PET-OMat-S (machine-learned potential) gives the (110) surface of zinc-blende ZnSe [F-43m] (6.0 Å film) a specific surface energy of 0.33 J/m2. As measured, the (110) surface of ZnSe (F-43m) has a surface energy of 0.6 J/m² ((110) face, fracture energy, fracture experiments).
PET-OMat-S (machine-learned potential) predicts that MnP-type PdSi [Pnma] has a volume of 15.1 Å3/atom. Experiment gives it a volume of 14.65 Å³/atom (diffraction).
DFT-LDA gives a neutral Hf-on-Ge antisite defect (HfGe) in tetragonal hafnium germanide (Hf$_2$Ge) [I4/mcm] (in-plane strain: -2% biaxial, plane: (001), cell size: 24 atoms, μ_Ge at the Ge-rich limit) (remark: doubtful: it includes the strain energy of another functional's geometry) a defect formation enthalpy ΔH$_f$ of 4.48 eV.
DFT-LDA predicts that orthorhombic ordered Cd$_{0.25}$Mg$_{0.75}$Se$_{0.25}$Te$_{0.75}$ [Pmm2] has a bulk modulus B$_0$ of 44 GPa.
MS2 predicts that Si-XII has a computed largest energy gap near the Fermi level of 0.273 eV and a computed energy gap between occupied and unoccupied states of 0.273 eV. Experiment gives Si (diamond structure, Fd-3m) a band gap of 1.12 eV.
MS2 predicts that P replacing S (PS) in pyrite-type CuS$_2$ (substitution level 1/16) has a density of states within about 0.4 eV of the Fermi energy of 0.488 states/eV per atom.
r2SCAN meta-GGA gives trigonal Sn$_2$SiGe$_3$ [P3m1] a density of states within about 0.4 eV of the Fermi energy of 0.042 states/eV per atom.
r2SCAN meta-GGA predicts that Cd replacing Ga (CdGa) in cubic ordered GaSb$_{0.75}$P$_{0.25}$ [P$\bar{4}$3m] (substitution level 1/16) has a density of states within about 0.4 eV of the Fermi energy of 0.187 states/eV per atom.
r2SCAN meta-GGA predicts that the (110) facet of B2 ZnLa (slab thickness = 5.3 Å) has a density of states within about 0.2 eV of the Fermi energy of 1.306 states/eV per atom.
SevenNet-l3i5+D3(BJ) (machine-learned potential) predicts that a neutral Sb-on-As antisite defect (SbAs) in rhombohedral ordered In$_{0.5}$Ga$_{0.5}$As$_{0.5}$Sb$_{0.5}$ [R3m] (28-atom supercell, referenced to the pure elements) has a defect formation enthalpy ΔH$_f$ of 0.42 eV.
PBE+D3(BJ) gives Cd2SSe [P3m1] (remark: doubtful: it includes the strain energy of another functional's geometry) a ΔE$_f$ of -0.60 eV per atom.
r2SCAN meta-GGA predicts that the (110) facet of tetragonal TiTaRu$_2$ intermetallic [P4/mmm] (slab thickness = 6.5 Å) (remark: doubtful: it includes the strain energy of another functional's geometry) has a specific surface energy of 2.46 J/m2.
DFT-LDA predicts that rhombohedral ordered Zr$_{0.5}$Hf$_{0.5}$C [R$\bar{3}$m] (remark: doubtful: it includes the strain energy of another functional's geometry) has a ΔE$_f$ of -0.97 eV per atom.
DFT-LDA gives the (100) facet of orthorhombic TaW intermetallic [Cmmm] (slab thickness = 8.0 Å) a density of states within about 0.2 eV of the Fermi energy of 0.939 states/eV per atom.
MACE-MPA-0 (machine-learned potential) predicts that monoclinic PtSn$_3$S$_3$Se$_3$Te$_2$ [Pm] (remark: doubtful: it relaxed to a cell whose proportions differ from the given one's by over 8%) has a volume of 29.0 Å3/atom.
DFT (PBEsol) gives SnGe7Si4 [P3m1] an a-axis lattice constant of 4.006 Å and a c-axis lattice parameter of 19.68 Å.
vdW-DF-C09 predicts that the (001) facet of MnP-type NiSi [Pnma] (slab thickness = 5.5 Å) (remark: doubtful: it includes the strain energy of another functional's geometry) has a specific surface energy of 2.52 J/m2.
PET-MAD-S 1.6 (machine-learned potential) predicts that the (100) surface of MgInAl2Si2 [Pmn21] (4.0 Å film) has a specific surface energy of 0.68 J/m2.
DFT (PBE) predicts that tetragonal Pd$_2$SrPAs [P4mm] has a C$_{33}$ of 102.2 GPa and a C$_{44}$ of 26.48 GPa.
DFT (PBEsol) gives the (100) facet of rutile VO$_2$ [P4$_2$/mnm] (slab thickness = 4.5 Å) a specific surface energy of 0.85 J/m2.
DFT (PBEsol) gives the (110) facet of zinc-blende InP (slab thickness = 10.4 Å) an average nearest-neighbour interatomic distance of 2.527 Å, a slab thickness between the outermost nuclei of 8.763 Å and a separation of the closest pair of atoms of 2.508 Å.
r2SCAN meta-GGA predicts that S substituting for P in In3PAs2 [Pmm2] (1 in 4) (remark: doubtful) has a substitution energy E$_{sub}$ of -0.01 eV.
r²SCAN+D3(BJ)-ATM gives the (010) facet of β-TaNO (slab thickness = 7.6 Å) a specific surface energy of 3.61 J/m2.
DFT-LDA predicts that a sheet of trigonal HfSeTe [P3m1] (1L) has an E$_{vac}$ − E$_F$ of 5.08 eV.
DFT (PBE) predicts that the (11$\bar{2}$0) facet of hexagonal yttrium silicide (YSi$_2$) [P6/mmm] (slab thickness = 4.1 Å) has an E$_{vac}$ − E$_F$ of 4.31 eV. When YSi2 (phase not stated) is measured, the work function is 3.26 eV.
HSE06 hybrid DFT gives the (11$\bar{2}$0) facet of rhombohedral ordered Hg$_{0.5}$Zn$_{0.5}$Se$_{0.5}$Te$_{0.5}$ [R3m] (slab thickness = 8.8 Å) a computed E$_g$^dir of 1.764 eV.
PET-OMAD-S (machine-learned potential) predicts that monoclinic ordered In$_{0.5}$Ga$_{0.5}$B$_3$N$_2$P$_2$ [Cm] has a Hill shear modulus of 75.78 GPa, an E$_{VRH}$ of 191.7 GPa and a highest zone-center phonon frequency of the computed cell of 1299 cm-1.
DFT-LDA gives Nb2CO [P-6m2] a density of states within about 0.2 eV of the Fermi energy of 0.132 states/eV per atom.
DFT (PBEsol) gives monoclinic ordered Ge$_{1.5}$Sn$_{0.5}$SiN$_4$ [Pm] a bulk modulus B$_0$ of 183 GPa.
DFT (PBE) predicts that monoclinic ordered Si$_{0.5}$Ge$_{0.5}$ [C2/m] has a volume of 22.1 Å3/atom.
SCAN predicts that Ag4CaCdN2I2 [I4/mmm] (remark: doubtful: so small a gap may close between the k-points) has a computed E$_{gap}$ of 0.06 eV.
DFT (PBEsol) gives orthorhombic LuYNi$_2$In intermetallic [Amm2] an a-axis lattice constant of 3.582 Å, a b lattice parameter of 3.824 Å, a c-axis lattice parameter of 13.97 Å, a theoretical density of 8.610 g/cm^3, an average nearest-neighbour interatomic distance of 2.599 Å and a separation of the closest pair of atoms of 2.388 Å.